First-principles data

CsYTe3O8 (space group R-3) was studied in vdW-DF2, where its computed direct gap E<sub>g</sub>^dir equals 3.41 eV.
Within r²SCAN0, zincospiroffite (Zn<sub>2</sub>Te<sub>3</sub>O<sub>8</sub>) is found to have a high-frequency dielectric constant of 3.63.
yttrium nickel borocarbide (space group I4/mmm) was studied in r²SCAN+D3, where its cell volume per atom equals 10.6 A^3/atom.
Within optB86b-vdW, BaSn<sub>5</sub> intermetallic (space group P6/mmm) is found to have a P-wave velocity of 3.04 km/s, a transverse acoustic velocity of 1.59 km/s and a Debye temperature of 168 K. Experimentally, BaSn5 (P6/mmm) has a Debye temperature of 182.5 K (hexagonal, AlB2-derived variant, single crystal, calorimetric, relaxation heat capacity).
Within RPBE, MgCu2-type Fe<sub>2</sub>Y is found to have a unit cell dimension a of 7.383 Å. When Fe2Y (Fd-3m) is measured, a = 7.356 Å (MgCu2 type).
half-Heusler TiCoSb (space group F-43m) was studied in r2SCAN meta-GGA, where its orientation-averaged shear modulus G equals 84.5 GPa, its E (polycrystalline average) equals 214 GPa, its elastic stiffness coefficient c<sub>12</sub> equals 87.0 GPa, its elastic stiffness coefficient c<sub>13</sub> equals 87.0 GPa, its elastic stiffness coefficient c<sub>44</sub> equals 75.0 GPa and its elastic stiffness coefficient c<sub>66</sub> equals 75.0 GPa. In the lab, it shows a Young's modulus of 196 GPa (half-Heusler, polycrystal, spark plasma sintered, PEM).
Within rVV10, Gd5Si3 (space group P63/mcm) is found to have a cell volume per atom of 25.7 A^3/atom. When it is measured, the volume is 25.19 Å³/atom (diffraction).
copper aluminate (space group Fd-3m) was studied in vdW-DF-cx, where its net magnetization equals 0.14 μB/atom.